DFT results

Compound  Space group  System  Method  Volume [Å^3/atom]  measured
Al4InP2As3  #119  -  optB86b-vdW  23.2  -
TiO2  Fd-3m  -  rigid-ion Morse (force field)  23.3  TiO2 (P42/mnm): volume 10.38 Å³/atom (diffraction)
FeRuTiGe  #216  -  DFT-r2SCAN  12.9  -
chalcopyrite zinc germanium arsenide  -  pressure: 0.5 GPa  DFT-r2SCAN  22.3  ZnGeAs2 (I-42d) at ambient pressure: volume 22.40 Å³/atom (diffraction)